HfNbW2C4 in Cmmm; DFT-PBEsol; Debye temperature Θ_D from the average sound velocity: 600.4 K
zinc-blende aluminum nitride, at 4 GPa; DFT-PBEsol; V/N: 10.3 Å³/atom [measured: AlN (P63mc) at ambient pressure: volume 10.43 Å³/atom (diffraction)]
HfHgF₆ in Fm-3m, cubic; HSE06+BSE; E_b^exc of the direct-exciton ground state: 2.900 eV; E_opt (first bright exciton): 5.064 eV; n(589 nm) with excitonic effects: 1.583
Nb₂ZrC₂ in R-3m, rhombohedral, on the lattice of TaNb2C2; DFT (LDA); D(E) averaged from about 0.2 eV below to about 0.2 eV above E_F: 0.305 states/eV per atom
SiC (silicon carbide) in I2₁2₁2₁, orthorhombic; DFT-HSE06; computed band-gap energy: 0.17 eV [measured: SiC (4H, P63mc): band gap 3.2 eV (scanning tunnelling spectroscopy)]
GeTiO₄ in Cc, monoclinic, -2% biaxial strain in the (100) plane; rigid-ion Morse (force field) (remark: doubtful); lowest zone-center optical phonon frequency (negative if imaginary): 21.41 cm-1
Ba2ZrPbO6 in Fm-3m, +1% uniaxial strain along [111], other dimensions held; MS0; strain energy: 0.863 meV/atom; uniaxial stress (tension positive): 2.312 GPa
AlGa₂Tl₂As₅ in I-4m2, tetragonal; HISS; m_e*: 0.04 m_e
GaZnY₂ in P4/mmm, tetragonal; PBEsol+SOC; D(E) averaged from about 0.2 eV below to about 0.2 eV above E_F: 0.695 states/eV per atom; mean Fermi speed: 3.365 10⁵ m/s
MgH2CdO2Cl2 in P3m1; r2SCAN+D4; lowest zone-center optical phonon frequency (negative if imaginary): 43.27 cm-1; average high-frequency dielectric constant: 3.072; long-wavelength index of refraction (isotropic average): 1.753; refractive index difference n_e − n_o: -0.043
Bi₂LaLi₂Na in P-3m1, trigonal; rSCAN; computed lowest direct band-gap energy E_dir: 1.128 eV
YGe2TaO8 in I-4; DFT (LDA) (remark: doubtful: it includes the strain energy of another functional's geometry); ΔH_f: -2.80 eV/atom
Cd₂CaCs₂S₄ in C2/m, monoclinic, +1.2% uniaxial strain along [100]; HISS+SOC; computed lowest direct band-gap energy E_dir: 3.461 eV
Mn4Al3Si in P4/mmm; DFT-PBEsol; speed of sound (shear waves, polycrystal): 3.597 km/s; Debye temperature Θ_D from the average sound velocity: 524.2 K
Bi2STeF2 in P3m1; rVV10; hole effective mass (harmonic mean over directions): 0.655 m_e; G_VRH: 12.31 GPa; isotropic Young's modulus in the Voigt–Reuss–Hill (VRH) scheme: 33.78 GPa; C11: 82.82 GPa; C12: 35.34 GPa
In2Ga2Se3Te in Cm, +2% biaxial strain in the (100) plane; rVV10; strain energy: 5.402 meV/atom; mean in-plane stress (negative in compression): 1.421 GPa